PbY<sub>2</sub>ZrO<sub>6</sub> (space group R3) was studied in AFQMC on cohesion (against r²SCAN), where its cohesive energy correction ΔE<sub>coh</sub> from AFQMC equals 0.13 eV per atom.

K2TlBi2F10 (space group P21/c) was studied in r2SCAN meta-GGA, where its average volume per atom equals 16.8 Å^3/atom.

Within r2SCAN meta-GGA, ZrIrBi (space group F-43m) is found to have a K<sub>0</sub> of 146 GPa.

Within r²SCAN+U, NaCu3Zn2Ru2O12 (space group Pn-3) is found to have a K<sub>0</sub> of 186 GPa.

GaGe<sub>2</sub>Sb (space group I-42d) was studied in r²SCAN+rVV10, where its density equals 5.44 g/cm^3, its decomposition energy (negative if stable) equals 109 meV atom⁻¹, its cohesive energy equals 3.47 eV per atom and its electronic DOS g(E<sub>F</sub>) equals 0.00 per eV per atom.

Within r²SCAN+rVV10, the SrMg<sub>2</sub>Se<sub>4</sub>(103) surface (space group Immm) is found to have a surface energy per unit area of 0.45 J m⁻².

AsF5 (space group I4/m) was studied in HSE06 hybrid DFT, where its calculated E<sub>g</sub>^dir equals 6.95 eV.

V<sub>2</sub>CuSn (space group P4/mmm) was studied in r2SCAN meta-GGA, where its formation energy from the elements equals 0.05 eV per atom.

HgZn3Se4 (space group I-42m) (light: lamp, lifetime: 1, gap: HSE06, bands: semilocal) was studied in a photovoltaic cell's simulation (drift-diffusion, with HSE06's gap and AMSET on r²SCAN's bands), where its PV cell efficiency (lamp illumination) equals 25.6 %, its open-circuit voltage under lamp illumination equals 0.73 V, its J<sub>sc</sub>/P<sub>in</sub> under the lamp equals 461 mA/W and its J–V curve fill factor under lamp irradiation equals 76 %.

FePtGe<sub>2</sub> (space group Pmc2<sub>1</sub>) was studied in r2SCAN meta-GGA, where its K<sub>0</sub> equals 135 GPa.

W<sub>3</sub>Al<sub>8</sub> (space group C2/m) was studied in r2SCAN meta-GGA, where its density equals 7.77 g/cm^3, its decomposition energy (negative if stable) equals -6 meV atom⁻¹, its cohesive energy equals 4.99 eV per atom and its electronic DOS g(E<sub>F</sub>) equals 0.06 per eV per atom.

Within r²SCAN+U, NiCr<sub>3</sub>O<sub>6</sub> (space group P-1) is found to have a density of 5.34 g/cm^3 and a decomposition energy (negative if stable) of 31 meV atom⁻¹.

TmWO<sub>3</sub>(PO<sub>4</sub>) (space group P2<sub>1</sub>/c) was studied in r²SCAN+rVV10, where its formation energy from the elements equals -2.90 eV per atom.

Within r2SCAN meta-GGA, LiCoPd<sub>2</sub> (space group P-6m2) is found to have a formation energy from the elements of -0.11 eV per atom.

V<sub>3</sub>WN<sub>4</sub> (space group P-6m2) was studied in r2SCAN meta-GGA, where its G equals 273 GPa and its modulus of elasticity in tension equals 656 GPa.

Within r2SCAN meta-GGA, BaSrZrO<sub>4</sub> (space group C2/m) is found to have an average volume per atom of 16.1 Å^3/atom.

Within HSE06 hybrid DFT, Ca<sub>2</sub>Al<sub>5</sub>F<sub>19</sub> (space group P2<sub>1</sub>/m) is found to have a calculated E<sub>g</sub>^dir of 9.30 eV.

CuTiSbS4 (space group I-42d) was studied in r²SCAN+rVV10, where its calculated E<sub>g</sub>^dir equals 0.12 eV.

cubic perovskite BaOsO<sub>3</sub> (no spin) was studied in r2SCAN meta-GGA, where its density equals 9.64 g/cm^3, its cohesive energy equals 5.61 eV per atom and its electronic DOS g(E<sub>F</sub>) equals 0.954 per eV per atom.

CoGa<sub>2</sub>Se<sub>3</sub> (space group P-3m1) was studied in r²SCAN+rVV10, where its average volume per atom equals 21.6 Å^3/atom.

As measured, MgGeO3 (Pbca) has an optical gap of 5.68 eV (polycrystal, 295 K, diffuse reflectance). CaIrO3-type magnesium metagermanate was studied in HSE06 hybrid DFT, where its calculated band-gap energy equals 4.73 eV.

Within HSE06 hybrid DFT, Sr<sub>2</sub>O(O<sub>3</sub>) (space group Cm) is found to have a calculated band-gap energy of 4.69 eV.

Within r²SCAN+rVV10, the (331) surface plane of ZnSnSb<sub>2</sub> (zinc tin antimonide) (space group F-43m) is found to have a surface energy per unit area of 0.57 J m⁻².

CoRh<sub>2</sub> (space group R-3m) was studied in r2SCAN meta-GGA, where its formation energy from the elements equals 0.04 eV per atom.

Within r2SCAN meta-GGA, Ag<sub>2</sub>CdSnTe<sub>4</sub> (space group P-42m) is found to have a K<sub>0</sub> of 41 GPa.

the SnSiSe<sub>3</sub>(110) surface (space group Cc) was studied in r²SCAN+rVV10, where its surface energy per unit area equals 0.20 J m⁻².

Within r²SCAN+U, Cu<sub>3</sub>WO<sub>5</sub> (space group Pmmm) is found to have a density of 6.78 g/cm^3, a decomposition energy (negative if stable) of 188 meV atom⁻¹ and an electronic DOS g(E<sub>F</sub>) of 0.20 per eV per atom.

The (110) surface of Fe3Ge (space group Fm-3m) was studied in r2SCAN meta-GGA, where its surface energy per unit area equals 1.70 J m⁻².

the Mn<sub>4</sub>Pt<sub>2</sub>Cu<sub>2</sub>N(112) surface (space group P4/mmm) was studied in r2SCAN meta-GGA, where its surface energy per unit area equals 1.69 J m⁻².

Sr<sub>3</sub>MoTe<sub>5</sub> (space group P2<sub>1</sub>/m) was studied in r2SCAN meta-GGA, where its density equals 5.35 g/cm^3, its decomposition energy (negative if stable) equals 33 meV atom⁻¹, its cohesive energy equals 3.91 eV per atom and its electronic DOS g(E<sub>F</sub>) equals 0.07 per eV per atom.

Within the RPA on a second structure type (on r²SCAN's orbitals), half-Heusler ZrCoAs (type: ZrBeSi) is found to have a ΔE<sub>RPA</sub> (ZrBeSi-type phase − this phase) of 117 meV atom⁻¹.

Ba<sub>3</sub>Ru<sub>2</sub>P<sub>4</sub> (space group Aem2) was studied in r2SCAN meta-GGA, where its average volume per atom equals 26.2 Å^3/atom.